Computed values

crystal & symmetry & case & functional & remark & result & experimental value \\
\hline
YTaO4 & I41md & - & DFT-PBEsol & - & direction-averaged hole mass m$_{h}$ (harmonic mean) 2.129 m_e; G$_{Hill}$ 62.83 GPa; Young's modulus (Voigt–Reuss–Hill average) 169.8 GPa; C$_{11}$ 397.7 GPa; C$_{12}$ 19.02 GPa & YTaO4 (P2/c): Young's modulus 182 GPa (film, nanoindentation) \\
TiSnO$_{4}$ & I4$_{1}$md, #109 & - & DFT-r2SCAN & - & direction-averaged hole mass m$_{h}$ (harmonic mean) 1.727 m_e; SnO$_{2}$–TiO$_{2}$ mixing energy (P42/mnm endmembers as reference) 41.22 meV atom⁻¹ & - \\
W$_{2}$Mo$_{3}$S$_{6}$Se$_{4}$ & Cm, #8 & 2D sheet, layer number N = 1 & r2SCAN+D3(BJ) & - & direction-averaged hole mass m$_{h}$ (harmonic mean) 0.513 m_e & - \\
CsRbAuCl & R3m, #160 & - & DFT-r2SCAN & - & direction-averaged hole mass m$_{h}$ (harmonic mean) 3.257 m_e & - \\
Al3B2P4As & Cm & - & DFT-HSE06 & doubtful & direction-averaged hole mass m$_{h}$ (harmonic mean) 0.339 m_e & - \\
HfTiS$_{4}$ & Imma, #74 & - & mBJ & - & direction-averaged hole mass m$_{h}$ (harmonic mean) 0.472 m_e & - \\
Sr$_{2}$HfZrO$_{6}$ & P4/m, #83 & - & TASK & - & direction-averaged hole mass m$_{h}$ (harmonic mean) 1.278 m_e; median energy of optical excitations 10.75 eV & - \\
Na$_{3}$BaCa$_{2}$Sb$_{2}$Bi & Amm2, #38 & - & TASK & - & direction-averaged hole mass m$_{h}$ (harmonic mean) 0.466 m_e & - \\
LiAgAlGaS4 & I-4 & - & DFT-r2SCAN & - & direction-averaged hole mass m$_{h}$ (harmonic mean) 1.542 m_e; G$_{Hill}$ 23.12 GPa; Young's modulus (Voigt–Reuss–Hill average) 61.17 GPa; C$_{11}$ 78.57 GPa; C$_{12}$ 42.80 GPa; C$_{13}$ 49.98 GPa & - \\
AlHfNbO$_{6}$ & P4$_{2}$nm, #102 & - & DFT-PBEsol & - & direction-averaged hole mass m$_{h}$ (harmonic mean) 1.981 m_e; G$_{Hill}$ 111.4 GPa; Young's modulus (Voigt–Reuss–Hill average) 285.7 GPa; C$_{11}$ 285.9 GPa; C$_{12}$ 184.9 GPa & - \\
RaGa$_{2}$Br$_{6}$ & R3, #146 & - & rVV10 & - & direction-averaged hole mass m$_{h}$ (harmonic mean) 2.528 m_e; G$_{Hill}$ 3.17 GPa; Young's modulus (Voigt–Reuss–Hill average) 8.68 GPa; C$_{11}$ 16.02 GPa; C$_{12}$ 9.12 GPa & - \\
Mg4Ti2SiGeN8 & Pm & - & MN15-L & - & direction-averaged hole mass m$_{h}$ (harmonic mean) 1.569 m_e & - \\